DFT results

When La₄IrCu₂Si₃HI (R3m) is calculated with r2SCAN, the volume is 22 Å³ per atom.
We ran r2SCAN on HfZrC₂ (Fd3̄m) and found that its volume is 13 Å³ per atom.
When Mn₃(AsO₄)₂ (P4₃32) is calculated with HSE06, the volume is 12 Å³ per atom. Experimentally, Mn3(AsO4)2 (P21/c) has a volume of 13.01 Å³/atom (293 K, diffraction).
When NaMgAl3N4 (P-1) is calculated with HSE06, the volume is 11 Å³ per atom.
We ran r2SCAN on Ag₁₁V₁₂IF₇₂ (Pm) and found that its volume is 15 Å³ per atom.
When TaPt₂ (Pnma) is calculated with r2SCAN, the volume is 16 Å³ per atom. Experimentally, TaPt2 (Cmcm) has a volume of 15.90 Å³/atom (diffraction).
We ran r2SCAN on Nb₂₂Se₅S₆ (C2/m) and found that its volume is 18 Å³ per atom.
We ran r2SCAN on BeGa2O4 (Fd-3m) and found that its volume is 9 Å³ per atom.
When L12 GdAl₃ is calculated with r2SCAN, the volume is 19 Å³ per atom.
We ran r2SCAN on V₃W₁₃SnSb (I4mm) and found that its volume is 16 Å³ per atom.
We ran r2SCAN on CaCu₂O₄ (Fmmm) and found that its volume is 13 Å³ per atom.
When Mg26ZnS27 (F-43m) is calculated with r2SCAN, the volume is 23 Å³ per atom.
When Gd8AuGa7O24 (P-1) is calculated with r2SCAN, the volume is 12 Å³ per atom.
We ran r2SCAN+rVV10 on monoclinic NbTe₂ and found that its volume is 27 Å³ per atom. Measurements on it find a volume of 26.20 Å³/atom (diffraction).
We ran r2SCAN on MnB₂ (Pnma) and found that its volume is 7 Å³ per atom. In the lab, MnB2 (P6/mmm) shows a volume of 7.92 Å³/atom (diffraction).
We ran r2SCAN on Ag3As2O7 (C2/c) and found that its volume is 15 Å³ per atom.
When Cd₂TeS (P4̄m2) is calculated with r2SCAN+rVV10, the volume is 30 Å³ per atom.
When TiMoTc₂ (Fm3̄m) is calculated with r2SCAN, the volume is 15 Å³ per atom.
When LiMgPtGa (P3̄m1) is calculated with PBEsol, the volume is 16 Å³ per atom.
When La₂Mg₃Si₃O₁₂ (I4₁/acd) is calculated with r2SCAN, the volume is 12 Å³ per atom.
We ran r2SCAN on SrCa₃Y₂Hf₈Cu₃Te₆ (I4/mmm) and found that its volume is 26 Å³ per atom.
When KAl(CN₂)₂ (P4̄n2) is calculated with r2SCAN, the volume is 18 Å³ per atom.
When NaNb₆Ge₆Sb₆ (Amm2) is calculated with r2SCAN+rVV10, the volume is 20 Å³ per atom.
We ran r2SCAN on Cs₂BaZn₄Ga₄Sb₈O₃₂ (P1) and found that its volume is 13 Å³ per atom.